First-principles data

We ran DFT-r2SCAN on Ba2H6CoO6 in No. 14 and found that its largest spin moment on one atom is 2.527 μB.
We ran DFT-PBE on AuCrS2 (11-20) in No. 166 (3.6 Å slab) and found that its largest spin moment on one atom is 2.862 μB.
We ran DFT-r2SCAN on substitutional copper on the magnesium site in spinel MgRh2O4 in No. 227 (1 of 8 replaced) and found that its largest spin moment on one atom is 0.288 μB.
When a neutral aluminum vacancy (site 2 of 4) in InAl4Sb5 in No. 8 (calculated in a cell of 30 atoms) is calculated with DFT-PBE, the largest spin moment on one atom is 0.093 μB.
When a neutral aluminum vacancy (next to 2 As and 2 Sb) in Al5PSbAs3 in No. 1 (calculated in a cell of 30 atoms) is calculated with DFT-HSE06, the largest spin moment on one atom is 0.128 μB.
When the (001) surface of KMnS2 in C2/c (4.9 Å film) is calculated with DFT-PBE, the largest spin moment on one atom is 3.422 μB.
When an atomically thin sheet of CrSiTe3 in No. 148 (1-layer) is calculated with rVV10, the largest spin moment on one atom is 3.002 μB.
We ran DFT-r2SCAN on Ni2SiO4 in Fd-3m and found that its largest spin moment on one atom is 1.661 μB. In the lab, Ni2SiO4 (Pnma) shows an ordered moment of 2.08 μB (for Ni, 2 K, neutron powder diffraction).
We ran RPBE on a neutral cadmium vacancy in defect chalcopyrite CdGa2Te4 (calculated in a cell of 35 atoms) and found that its largest spin moment on one atom is 0.000 μB.
When Fe3CoPdNi (010) in No. 38 (5.5 Å slab) is calculated with DFT-r2SCAN, the largest spin moment on one atom is 3.248 μB.
When substitutional iron on the molybdenum site in MoSe2 in No. 194 (-3% biaxial strain in the (0001) plane, 1/8 doping) is calculated with vdW-DF-C09, the largest spin moment on one atom is 1.803 μB.
We ran DFT-PBE on ZrVH4 in No. 166 (remark: doubtful) and found that its largest spin moment on one atom is 1.132 μB.
We ran DFT-PBE on a neutral phosphorus vacancy in In2PN in No. 115 (calculated in a cell of 32 atoms) and found that its largest spin moment on one atom is 0.048 μB.
We ran DFT-PBE on AgCrSe2 (11-20) in No. 160 (5.6 Å slab) and found that its largest spin moment on one atom is 2.948 μB.
When a neutral magnesium vacancy (next to 1 Se and 3 Te) in Mg3SSeTe in No. 156 (calculated in a cell of 54 atoms) is calculated with SCAN, the largest spin moment on one atom is 0.306 μB.
We ran PBE+D4+U on BaEuO2 in No. 123 and found that its largest spin moment on one atom is 6.728 μB.